As measured, CaTiO3 (Pnma) has a shear modulus of 106 GPa (ultrasonic interferometry). We ran r2SCAN on cubic calcium titanate in #221 and found that its rigidity modulus is 117 GPa and its modulus of elasticity in tension is 291 GPa.
We ran r2SCAN on Cs<sub>2</sub>CuNbS<sub>4</sub> in #44 and found that its rigidity modulus is 6 GPa and its modulus of elasticity in tension is 15 GPa.
In the lab, TiO2 (phase not stated) shows a Young's modulus of 283 GPa (298 K, isotropic average from single-crystal elastic constants). In the lab, TiO2 (rutile, P42/mnm) shows a shear modulus of 108.1 GPa. When hollandite TiO2 in I4/m is calculated with r2SCAN, the rigidity modulus is 42 GPa and the modulus of elasticity in tension is 111 GPa.
We ran PBEsol on AuBiCaCeO<sub>6</sub> in #10 and found that its rigidity modulus is 33 GPa and its modulus of elasticity in tension is 90 GPa.
When Sr8Ru4WTeO24 in C2/m is calculated with r2SCAN, the rigidity modulus is 53 GPa and the modulus of elasticity in tension is 139 GPa.
We ran r2SCAN+rVV10 on Zn2SnSb2Te in P3m1 and found that its rigidity modulus is 24 GPa and its modulus of elasticity in tension is 63 GPa.
We ran r2SCAN on Nb2Mn2Fe2Si5 in Ibam and found that its rigidity modulus is 106 GPa and its modulus of elasticity in tension is 263 GPa.
When AlCoGeMn<sub>3</sub> in #99 is calculated with r2SCAN, the rigidity modulus is 36 GPa and the modulus of elasticity in tension is 95 GPa.
We ran r2SCAN+rVV10 on Hf<sub>2</sub>KO<sub>12</sub>V<sub>3</sub> in #167 and found that its rigidity modulus is 35 GPa and its modulus of elasticity in tension is 94 GPa.
When BaPbSn in #164 is calculated with r2SCAN+rVV10, the rigidity modulus is 20 GPa and the modulus of elasticity in tension is 50 GPa.
When Ni<sub>5</sub>O<sub>8</sub>Pt in #71 is calculated with r2SCAN+U, the rigidity modulus is 78 GPa and the modulus of elasticity in tension is 201 GPa.
When Cu<sub>2</sub>GaLa<sub>3</sub>O<sub>9</sub> in #165 is calculated with r2SCAN+U, the rigidity modulus is 76 GPa and the modulus of elasticity in tension is 199 GPa.
When Ca4HfSi4O14·5H2O in P1 is calculated with r2SCAN+rVV10, the rigidity modulus is 44 GPa and the modulus of elasticity in tension is 111 GPa.
We ran r2SCAN on Li<sub>2</sub>Si<sub>2</sub>O<sub>5</sub>·10H<sub>2</sub>O in #5 and found that its rigidity modulus is 20 GPa and its modulus of elasticity in tension is 48 GPa.
When Cu<sub>5</sub>Y<sub>3</sub> in #63 is calculated with r2SCAN, the rigidity modulus is 18 GPa and the modulus of elasticity in tension is 50 GPa.
When MgAu in Pnma is calculated with r2SCAN, the rigidity modulus is 20 GPa and the modulus of elasticity in tension is 55.8 GPa.